DFT results

We ran PET-MAD-S 1.6+D3(BJ) (machine-learned potential) on ordered Si₁.₅Ge₀.₅C (C2, no. 5) and found that its bulk modulus B0 is 154 GPa.

We ran PBEsol on a sheet of Sb2Se3 and found that its electron affinity (EA) is 4.41 eV.

We ran r2SCAN on the copper indium tin oxide CuInSn₂O₆ (R3, no. 146) and found that its theoretical energy gap is 0.00 eV.

We ran PBE on the indium gallium antimonide InGa₂Sb₃ (Imm2, no. 44) and found that its bulk modulus B0 is 42 GPa.

When As substituting for N in In2NSb (P-4m2) (1 in 8) is calculated with PET-MAD-S 1.6 (machine-learned potential), the substitutional energy is -1.58 eV.

When the (100) facet of ordered Ge₀.₄Si₀.₆ (C2/m, no. 12) (H-passivated thin film, t = 9.8 Å) is calculated with PBEsol, the theoretical energy gap is 0.91 eV.

We ran PBEsol on the (100) facet of TiNbCu₂ intermetallic (P2/m, no. 10) (14.4 Å thick layer) and found that its nearest-neighbor distance averaged over all atoms is 2.614 Å, its geometric slab thickness excluding atomic radii is 12.52 Å and its shortest interatomic distance is 2.553 Å.

When the neutral In self-interstitial (Inᵢ) in ordered In₁.₅Ga₀.₅S₃ (R3, no. 146) (30-atom supercell, elemental reference states) is calculated with r2SCAN (remark: doubtful: it includes the strain energy of another functional's geometry), the formation energy E_f is 1.98 eV.

When the (112̄0) facet of yttrium aluminum nitride Y₃AlN₄ (R3̄m, no. 166) (8.3 Å thick layer) is calculated with PBEsol, the electron affinity (EA) is 2.46 eV.

When ordered Hf₀.₅Zr₀.₅O₂ (I4₁/a, no. 88) is calculated with r2SCANh, the theoretical energy gap is 5.77 eV.

When a neutral O vacancy (3-fold site) in Pb2HfZrO6 (R3m) (30-atom cell, from the pure elements) is calculated with PBE, the formation energy E_f is 5.01 eV.

We ran r2SCAN on LaCuOSe (P4/nmm, no. 129) and found that its volume is 18.1 A^3/atom. When it is measured, the volume is 18.19 Å³/atom (diffraction).

We ran PBEsol on a neutral Y monovacancy (V_Y) (3-fold site) in Sr₂Y₂CP₂ (P6̄m2, no. 187) (28 atoms/cell) and found that its average outward displacement of the defect's nearest neighbors is 0.297 Å and its maximum host-atom displacement is 0.297 Å.

We ran LDA on a substitutional Cu impurity at the Zn site (Cu_Zn) in ordered Mg₀.₅Zn₀.₅O (P4/mmm, no. 123) (-1.5% biaxial strain in the (001) plane, 1/8 doping) (remark: doubtful: it includes the strain energy of another functional's geometry) and found that its substitutional energy is 2.27 eV.

When a neutral O monovacancy (V_O) (site 6 of 7) in magnesium zinc oxide Mg₂Zn₅O₇ (R3m, no. 160) (42-atom supercell, elemental reference states) is calculated with PBEsol (remark: doubtful: it includes the strain energy of another functional's geometry), the formation energy E_f is 4.50 eV.

When the cesium lead tin chloride Cs₂PbSnCl₆ (Fm3̄m, no. 225) is calculated with r2SCAN, the volumetric mass density is 3.771 g/cm³, the nearest-neighbor distance averaged over all atoms is 3.023 Å, the unit cell dimension a is 11.23 Å and the average bond length from Cl to its 2 closest atoms is 2.808 Å.

When a neutral S monovacancy (V_S) in a sheet of molybdenum sulfide MoS₂ (-2.4% in-plane biaxial strain, 36-atom supercell) is calculated with HSE06, the theoretical maximum gap around the Fermi energy is 1.887 eV and the theoretical HOMO-LUMO gap is 1.887 eV.

We ran LDA on CrMo intermetallic (Pm3̄m, no. 221) (remark: doubtful) and found that its electronic DOS in a window of about ±0.4 eV centered on the Fermi energy is 0.708 states/eV per atom.

When a neutral Si-on-Ge antisite (site 7 of 7) in SiGe7 (P3m1) (32-atom cell) is calculated with PBEsol, the theoretical HOMO-LUMO gap is 0.000 eV.

When the vanadium tin sulfide VSn₂S₆ (C2/m, no. 12) is calculated with PBE+D3(BJ), the unit cell dimension a is 12.73 Å, the unit-cell parameter b is 3.535 Å, the lattice parameter c is 8.461 Å, the volumetric mass density is 4.294 g/cm³, the nearest-neighbor distance averaged over all atoms is 2.466 Å and the conventional-cell β is 102.5 degrees.

When a neutral C monovacancy (V_C) in CSi₇ (P4̄m2, no. 115) (32 atoms/cell) is calculated with r2SCAN, the electronic DOS in a window of about ±0.4 eV centered on the Fermi energy is 0.074 states/eV per atom.

We ran PBE on the (0001) surface of Cu2HfP2 (P-3m1) (18.2 Å film) (remark: doubtful: it includes the strain energy of another functional's geometry) and found that its E_surf is 0.62 J m⁻².

When the (001) facet of AuCu₂Sn intermetallic (Cmcm, no. 63) (8.8 Å thick layer) is calculated with PBE (remark: doubtful: it includes the strain energy of another functional's geometry), the E_surf is 0.63 J m⁻².

When the zirconium niobium carbide ZrNbC₂ (R3̄m, no. 166) is calculated with r2SCAN, the unit cell dimension a is 3.239 Å and the lattice parameter c is 15.95 Å.